optPBE-vdW predicts that Hf3Co3Cu4 [P3m1] (on the lattice of Ti3Co3Cu4) has a calculated bandgap of 0.00 eV.

HSE12s predicts that Cd3HgS4 [Pmm2, No. 25] has a calculated bandgap of 1.71 eV.

DFT-PBEsol predicts that Ta2O5 [C2/m] (+1.6% uniaxial strain along [001]) has a calculated bandgap of 3.16 eV. Experiment gives unstrained Ta2O5 (phase not stated) a band gap of 4.2 eV (300 K).

HSEsol+SOC predicts that Zr3Pt2NiGe3 [P3m1, No. 156] (keeping the Ti3Pt2NiGe3 lattice) has a calculated bandgap of 1.15 eV.

WC predicts that BiInTe3 [R3m, No. 160] (remark: doubtful: the gap is so narrow that the bands may be crossed or inverted) has a calculated bandgap of 0.13 eV.

DFT-PBEsol gives ZnSnGePAs [P1, No. 1] (+2% isotropic strain within the (001) plane) (remark: doubtful: the gap is so narrow that the bands may be crossed or inverted) a calculated bandgap of 0.02 eV.

r²SCAN+D4 predicts that C4H5F3O3 [P-1, No. 2] (under an applied pressure of 3 GPa) has a calculated bandgap of 5.35 eV.

HSE06@PBE predicts that Zn4TeSSe2 [Cm, No. 8] (under uniaxial strain of +2.4% in the [010] direction) has a calculated bandgap of 1.87 eV.

HSE06+D3 gives C12H8AgN5O3 [C2, No. 5] (under an applied pressure of 6 GPa) a calculated bandgap of 2.87 eV.

hybrid DFT (HSE06) predicts that NiAg3O6 [Cmmm] has a calculated bandgap of 0.00 eV.

HSE12s gives BaCa3O4 [Cmmm, No. 65] (under an applied pressure of 3 GPa) a calculated bandgap of 4.53 eV.

M08-HX predicts that Sr2NbN3 [C2/c, No. 15] (+2% isotropic strain within the (001) plane) (remark: doubtful: the step to a band edge, which was taken from another method's bands, may not hold here) has a calculated bandgap of 5.74 eV.

hybrid DFT (HSE06) gives lead hafnate [P63/mmc, No. 194] a calculated bandgap of 4.15 eV. Experiment gives PbHfO3 (perovskite, Pbam) a band gap of 3.4 eV (optical measurement).

DD-RSH-CAM gives BaPtTeS6 [P312, No. 149] a calculated bandgap of 1.51 eV.

hybrid DFT (HSE06) predicts that Ba3In2O6 [I4/mmm, No. 139] ((001) biaxial strain, ε∥ = -2.4%, ε⊥ = 0) has a calculated bandgap of 2.26 eV. Experiment gives unstrained Ba3In2O6 (tetragonal, I4/mmm) a band gap of 2.8 eV (powder).

HLE17 predicts that HgZn3S2Se2 [Pmm2, No. 25] has a calculated bandgap of 1.49 eV.

DFT (r2SCAN) predicts that ZnSnP14 [Pnma, No. 62] (under uniaxial strain of +1.5% in the [010] direction) has a calculated bandgap of 1.44 eV. Experimentally, unstrained ZnSnP14 (Pnma) has a band gap of 1.6 eV.

rev-vdW-DF2 gives CaClI [C2/m, No. 12] a calculated bandgap of 3.98 eV.

hybrid DFT (HSE06) predicts that Sr2Zn3Al5 [P-4m2] (+3% biaxial strain in the (110) plane, other dimensions held) has a calculated bandgap of 0.00 eV.

HSEsol+SOC gives La2YO2 [I4/mmm, No. 139] a calculated bandgap of 0.00 eV.

hybrid DFT (HSE06) gives Heusler UNi2In (+1.2% isotropic strain within the (001) plane) a calculated bandgap of 0.00 eV. When unstrained UNi2In (MnCu2Al type, Fm-3m) is measured, the band gap is 0 eV (a metal, no gap).

SCAN+rVV10 gives AgAlSiTe4 [I-4, No. 82] (under uniaxial strain of +2.4% in the [001] direction) a calculated bandgap of 1.33 eV.

B3LYP gives AgSc2AlO5 [P3m1, No. 156] a calculated bandgap of 1.92 eV.

hybrid DFT (HSE06) gives InGa3Sb2As2 [P3m1, No. 156] (under uniaxial strain of +3.6% in the [1-100] direction) a calculated bandgap of 0.00 eV.

hybrid DFT (HSE06) gives MgCd2Hg2Te5 [I-4m2, No. 119] (under uniaxial strain of -1% in the [001] direction) a calculated bandgap of 1.03 eV.

HSE03 predicts that Sr2Ni6Sn [C2/m, No. 12] (under uniaxial strain of -1% in the [100] direction) has a calculated bandgap of 0.00 eV.

vdW-DF3-opt2 gives TiNb11 [Immm] a calculated bandgap of 0.00 eV.

evGW@r²SCAN gives tetragonal CaTiO3 [I4/mcm] (+2.4% uniaxial strain along [100], other dimensions held) a calculated bandgap of 4.82 eV. As measured, unstrained CaTiO3 (Pnma) has a band gap of 3.6 eV (approximate).

B3PW91 gives BiSbTe [Pnma, No. 62] a calculated bandgap of 0.73 eV.

GW (G0W0@r²SCAN) gives BaSi2 [P4332] (+1.2% biaxial strain in the (001) plane) (remark: doubtful) a calculated bandgap of 0.32 eV. Measurements on unstrained BaSi2 (orthorhombic, BaSi2 type, Pnma) find a band gap of 1.3 eV (300 K, indirect; one of two listed values).

HISS gives Mo2Al3 [I4/mmm, No. 139] (-2.4% isotropic strain within the (001) plane) a calculated bandgap of 0.00 eV.

BLYP predicts that CoPd5 [P-62m, No. 189] (collinear up-up-down state) has a calculated bandgap of 0.00 eV.